Computed values

We ran RPBE//rev-vdW-DF2 on the reaction Al(C2H5)2(CH3)* → Al(C2H5)(CH3)* + C2H5* on Al-terminated Al3Ta(110) and found that its activation barrier from the adsorbed reactant is 0.15 eV and its energy of the transition state relative to the gas-phase reactant is 0.01 eV.
When the Σ9 (111)/(-1-15)[1-10] asymmetric tilt grain boundary in diamond-cubic Ge is calculated with r2SCAN (remark: not checked against measurements), the grain boundary energy is 0.597 J/m² and the excess volume per area is 0.16 Å.
We ran LAK on r2SCAN geometries on a Ga atom (bonded to 4 O at 1.83 to 1.91 Å) in a-InGaZnO4 model prepared by cooling at 3 K/ps (quenched sample no. 3, free of defects) (remark: such values missed their lab check; a learned potential made the glass) and found that its quadrupole coupling C_Q of ⁷¹Ga is -10.6 MHz.
We ran r2SCAN + defect scattering theory on Li on Al's site in Al (space group Fm-3m) and found that its residual resistivity in the dilute limit is 0.821 μΩ cm per at.%.
We ran PBE0-D3(BJ)//ωB97X-D3(BJ) on the gas-phase dissociative ionization e⁻ + HfF4(py) → HfF4 + pyridine⁺ + 2 e⁻ (py: pyridine) (remark: not checked against measurements) and found that its thermochemical threshold energy at 0 K is 10.02 eV.
We ran r2SCAN on Ta2Se8I (space group I422, No. 97) (remark: without dispersion, so weakly bound layers or chains may lie too far apart) and found that its lattice constant a is 9.733 Å and its lattice constant c is 12.913 Å. Experiment gives Ta2Se8I (I422) a = 9.531, c = 12.824 Å (295 K).
When a wurtzite AlN(0001) capacitor with short-circuited W(110) electrodes (8 cation planes thick, bcc W strained to fit the film, abrupt single-domain model, polarized from bottom to top, with one N moved from the film's outermost layer into the electrode at the bottom interface, one per 42 Å², neutral cell, planes counted from the interface that the polarization points away from) is calculated with r2SCAN+rVV10 (remark: not checked against measurements), the defect-induced band shift relative to the Fermi level in cation plane 1 is -0.16 eV, the defect-induced band shift relative to the Fermi level in cation plane 2 is 0.01 eV, the defect-induced band shift relative to the Fermi level in cation plane 3 is 0.03 eV, the defect-induced band shift relative to the Fermi level in cation plane 4 is 0.02 eV, the defect-induced band shift relative to the Fermi level in cation plane 5 is 0.02 eV and the defect-induced band shift relative to the Fermi level in cation plane 6 is 0.01 eV.
We ran r2SCAN on HSE06 geometries on a P-on-Si substitution in sinoite (Si2N2O) (charge 0, spin 1/2, about C1 symmetry, nucleus: O with 2 Si at 1.61 Å, 3.82 Å from the atom with the most spin) (remark: this charge is never the stable one; in a test radical the isotropic part was over 25% off the all-electron value) and found that its isotropic ¹⁷O hyperfine coupling a is -8.62 MHz and its axial ¹⁷O hyperfine coupling b (A∥ = a + 2b) is -0.73 MHz.